Cd dopant in Al12Ga24N36 / VASP (HSE06 on PBE+U geometries) / log10 hole capture coefficient: -7.81 cm³/s / radiative electron capture coefficient: 0.413 10⁻¹³ cm³/s
HfN on 2.6 nm HfO2 and 0.4 nm SiO2, oxygen plane with 2 N / GGA-PBEsol / work of separation W_sep: 6.06 J/m²
lithium-doped ZnTe (10^18 cm⁻³) codoped with aluminum (10^20.6 cm⁻³) and grown at T = 1000 °C with anion share 0.4 / VASP (PBEsol with hybrid band edges) / log10 of the p-type carrier density in 1/cm³: 16.63 / log₁₀ of the solute saturation concentration in cm⁻³: 21.17 / chemical-potential supersaturation: -0.0926 eV
WTh3N6 [R-3m] / r²SCAN / formation enthalpy: -1.01 eV atom⁻¹
Ga2La(10-12) surface [P6/mmm] / GGA-PBE / work function Φ: 3.21 eV
10 nm thick TiN with Mg-decorated Σ5(210) grain boundaries / GGA-PBE / Cu solution energy: 0.930 eV / copper migration energy: 1.05 eV / boundary energy σGB: 1.49 J/m²
SnCdF4 [C2/c] / r²SCAN / average volume per atom: 15.1 Å³ per atom
ZrCrO5(100) surface [P4/n], ISPIN = 1 / r2SCAN+rVV10 / ionization potential: 7.42 eV
AgSr2O2Cl [R-3m] / r²SCAN / separation between the STH level and the top of the valence band: 1.03 eV / hole self-trapping energy: 0.42 eV
SmOs2B2 [Fddd], (111) surface / RPBE / nitrogen adsorption energy calculated with the RPBE functional: -0.93 eV
TiMgO2(10-11) surface [P63/mmc] / r²SCAN (remark: may be polar) / surface formation energy: 1.73 J/m²
Lu3InSe6 [C2/m] / r2SCAN+rVV10 / magnetic moment per atom: 0.00 μB per atom
Pb2CdB2O6 [R-3] / vdW-DF3-opt2 / density: 6.36 g/cm^3
MoS2: monolayer MoS2 with 3 H added and 1 S removed, structure 5a208f / our DFT code (PBEsol) / energy referenced to the starting point: -1.46 eV
SnS doped to 10^19 cm⁻³ with lithium, grown at 700 °C in 10^−2.5 bar of hydrogen with the anion chemical potential a fraction 1 of the way from the anion-poor to the anion-rich limit, and subsequently annealed at 275 °C / VASP (PBEsol with hybrid band edges) (remark: hydrogen from H2 or its compound with the anion, whichever gives it the lower chemical potential) / log10 of the p-type carrier density in 1/cm³: 19.89 / acceptor ionization energy EA: 0.00139 eV / log₁₀ of the solute saturation concentration in cm⁻³: 20.39 / chemical-potential supersaturation: -0.409 eV
DyNa3Cl6 [P21/c] / r2SCAN+rVV10 / average volume per atom: 24.2 Å³ per atom; vs observed: volume = 25.48 Å³/atom (293 K, diffraction)
NdNiSi2 [Cmcm] / r²SCAN / formation enthalpy: -0.85 eV atom⁻¹
PtThGe [F-43m] / HSE / theoretical lowest direct bandgap: 0.95 eV
Ni2AsTe2 [P63mc] / r²SCAN / formation enthalpy: -0.21 eV atom⁻¹
TiKO2 [R-3m], ISPIN = 1 / GGA-PBE / density: 3.92 g/cm^3 / E_coh per atom: 5.41 eV atom⁻¹ / total density of states (TDOS) at EF: 0.66 per eV per atom
Cd dopant in GaN / HSE06 momentum matrix elements and transition energies / radiative electron capture coefficient: 0.924 10⁻¹³ cm³/s
InSnO3F [P42/m] / r²SCAN / weighted surface energy of the Wulff shape: 0.46 J/m² / relative area of the most exposed facet family in the Wulff construction: 79 % / flatness of the minimum-surface-energy crystal shape: 1 / elongation of the equilibrium morphology: 2.65 / sphericity of the equilibrium crystal shape: 0.77 / 5 nm particle formation energy: -1.829 eV atom⁻¹
F-Si(O)-Si-SH surface dimer / VASP (PBE, initial state) / Si 2p chemical shift for the right-hand atom: 0.23 eV
CaAl2S4 [Fd-3m] / r2SCAN+rVV10 / density: 2.53 g/cm^3 / ΔE vs. competing phases: 193 meV atom⁻¹ / E_coh per atom: 4.60 eV atom⁻¹
2H-AlAuO2 [P63/mmc] / r2SCAN+rVV10 / average volume per atom: 11.0 Å³ per atom
TiZr2HgS6 [P-3m1] / r²SCAN / density: 4.33 g/cm^3 / ΔE vs. competing phases: 36 meV atom⁻¹ / E_coh per atom: 4.91 eV atom⁻¹ / total density of states (TDOS) at EF: 0.11 per eV per atom
Tl3TaSe4 [I-43m] / HSE / theoretical lowest direct bandgap: 2.91 eV
cubic SnBaO3(110) surface / r2SCAN+rVV10 / surface formation energy: 1.69 J/m²
Be2BaO3 [Fddd] / r2SCAN+rVV10 / formation enthalpy: -2.93 eV atom⁻¹
Mo6LiS8(010) surface [P1] / r²SCAN / surface formation energy: 0.45 J/m²
BeScSi(110) surface [I41md] / r²SCAN / work function Φ: 4.11 eV
SI2O6 [C2/c] / HSE / theoretical bandgap: 3.08 eV